Formula, Symmetry, Case, Theory, Result, experiment
YScAl2O6, I-42m, -, mBJ, calculated Eg^dir 4.114 eV, -
GdBi2O4I, P4/mmm, under an applied pressure of 4 GPa, PET-OMat-S (machine-learned potential), volume 18.1 Å3/atom, GdBi2O4I (P4/mmm) at ambient pressure: volume = 18.45 Å³/atom (diffraction)
HgZnS2, Cm, "biaxial ε∥ = -1.5%, (010) plane", SevenNet-l3i5 (machine-learned potential), energy relative to the unstrained structure 2.767 meV/atom; average of the two in-plane principal stresses (tension taken as positive) -1.246 GPa, -
Ge2SiN4, P21/m, -, PBE0@PBE, calculated VBM–CBM gap 4.72 eV, -